Computed values

Calculations on Sc$_{4}$MnSi$_{3}$ (I4/mcm) with GGA-PBE yield a mean atomic volume of 17.3 Å3/atom. With PET-OMat-S (machine-learned potential), we obtain for AlAsO4 (P3121) (+1% biaxial strain in the (0001) plane) a mean atomic volume of 14.8 Å3/atom. When unstrained AlAsO4 (P3121) is measured, the volume is 13.68 Å³/atom (diffraction). With GGA-PBE, we obtain for marcasite-type FeSe2 (Pnnm) a mean atomic volume of 16.7 Å3/atom. In the lab, it shows a volume of 16.48 Å³/atom (50 K, diffraction). Calculations on SiC (silicon carbide) (Imm2) with GFN1-xTB (tight binding) yield a mean atomic volume of 11.7 Å3/atom. Measurements on SiC (27-layer polytype, R3m) find a volume of 10.34 Å³/atom (diffraction). With GGA-PBEsol, we obtain for hexagonal close-packed osmium (at 4 GPa) a mean atomic volume of 13.7 Å3/atom. When Os (P63/mmc) at ambient pressure is measured, the volume is 13.99 Å³/atom (diffraction). With EAM (force field), we obtain for Fe9CoPd2 (P4/mmm) (-0.75% biaxial strain in the (001) plane) a mean atomic volume of 12.0 Å3/atom. Calculations on fluorite-type cobalt disilicide (Fm$\bar{3}$m) (-0.75% biaxial strain in the (111) plane) with GGA-PBEsol yield a mean atomic volume of 12.4 Å3/atom. When unstrained CoSi2 (Fm-3m) is measured, the volume is 12.87 Å³/atom (diffraction). Calculations on CdZnSeTe (Pm) (-2% biaxial strain in the (001) plane) with Stillinger-Weber (force field) yield a mean atomic volume of 27.3 Å3/atom. With r²SCAN, we obtain for B2 PtTi a mean atomic volume of 15.8 Å3/atom. Measurements on PtTi (Pm-3m) find a volume of 16.26 Å³/atom (diffraction). With optB86b-vdW, we obtain for body-centered cubic gold a mean atomic volume of 17.5 Å3/atom. Experimentally, Au (Fm-3m) has a volume of 16.96 Å³/atom (diffraction). With GGA-PBEsol, we obtain for CdZnSe2 (P-4m2) (+2% biaxial strain in the (001) plane) a mean atomic volume of 25.4 Å3/atom. Calculations on In$_{4}$AlGaSe$_{3}$S$_{3}$ (Cm) (+2% biaxial strain in the (001) plane) with PBE+D3(BJ) yield a mean atomic volume of 23.5 Å3/atom. Calculations on In$_{3}$GaN$_{4}$ (P3m1) with GFN1-xTB (tight binding) yield a mean atomic volume of 16.1 Å3/atom. Calculations on Mg$_{3}$Zn$_{5}$S$_{8}$ (Pm) (+1% biaxial strain in the (100) plane) with r²SCAN yield a mean atomic volume of 20.9 Å3/atom. With rev-vdW-DF2, we obtain for PbSi$_{3}$C$_{3}$Sn (R3m) a mean atomic volume of 15.2 Å3/atom. Calculations on InPO$_{4}$ (indium phosphate) (P3$_{1}$21) with MACE-MPA-0 (machine-learned potential) yield a mean atomic volume of 15.5 Å3/atom. Experiment gives InPO4 (Cmcm) a volume of 11.75 Å³/atom (diffraction).